{"formula": "In2GaAlO6", "sg": "P-6m2", "case": "at 20 GPa", "xc": "HSE", "computed minimum direct energy gap [eV]": 4.611}
{"formula": "B2 MnPd", "sg": "Pm-3m", "case": "+2% biaxial strain in the (110) plane", "xc": "LDA", "remark": "not the ground state", "cell volume per atom [A^3/atom]": 14, "observed": "unstrained MnPd (Pm-3m): volume 15.63 Å³/atom (diffraction)"}
{"formula": "Ca2CdO3", "sg": "Immm", "xc": "GGA-PBEsol", "remark": "doubtful", "one-third of the trace of the high-frequency dielectric tensor": 4.944, "orientationally averaged refractive index in the long-wavelength limit": 2.224}
{"formula": "AgCuZn2", "sg": "Pmm2", "xc": "r²SCAN+rVV10", "density of states within about 0.2 eV of the Fermi energy [states/eV per atom]": 0.244, "average Fermi velocity [10⁵ m/s]": 12.40}
{"formula": "CaLa2Ga3", "sg": "P4/mmm", "xc": "r²SCAN+SOC", "formation energy [eV per atom]": -0.6}
{"formula": "Mg3BN3", "sg": "P63/m", "case": "at 9 GPa", "xc": "r²SCAN", "ΔV/V [%]": -5.381}
{"formula": "CdO", "sg": "P63/m", "xc": "GW (G0W0 from HSE06)", "computed minimum direct energy gap [eV]": 1.183, "observed": "CdO (Fm-3m): smallest direct gap 2.28 eV (100 K, thermoreflectance)"}
{"formula": "CdSnPAs", "sg": "I212121", "xc": "PET-MAD-S 1.6 (machine-learned potential)", "frequency of the lowest Γ-point optical mode (negative values denote imaginary frequencies) [1/cm]": 53.04, "lattice thermal conductivity (κxx + κyy + κzz)/3 at 300 K [W/(m K)]": 12.64, "mean κ_lat of the monoisotopic crystal at T = 300 K [W/(m K)]": 12.96}